DFT results

monoclinic C5Ta3Ti2 (C2/m), uniaxially strained by +1.5% along [010] | AM05 | density of states within about 0.2 eV of the Fermi energy: 0.306 states/eV per atom
Zn4SSe2Te (Pm) | Stillinger-Weber (force field) (remark: without LO-TO splitting) | highest optical phonon frequency at Γ: 415 cm^-1
α-NiS (P63/mmc), +1% biaxial strain in the (0001) plane | RPBE | density of states within about 0.2 eV of the Fermi energy: 0.724 states/eV per atom | mean magnitude of the group velocity on the Fermi surface: 3.342 10⁵ m/s | strain energy Es: 2.257 meV per atom | mean in-plane stress σ∥ (positive = tensile): 2.447 GPa
marcasite-type ruthenium diphosphide | PET-MAD-S 1.6 (machine-learned potential) | cell volume per atom: 14.6 A^3/atom [measured: volume = 14.42 Å³/atom (diffraction)]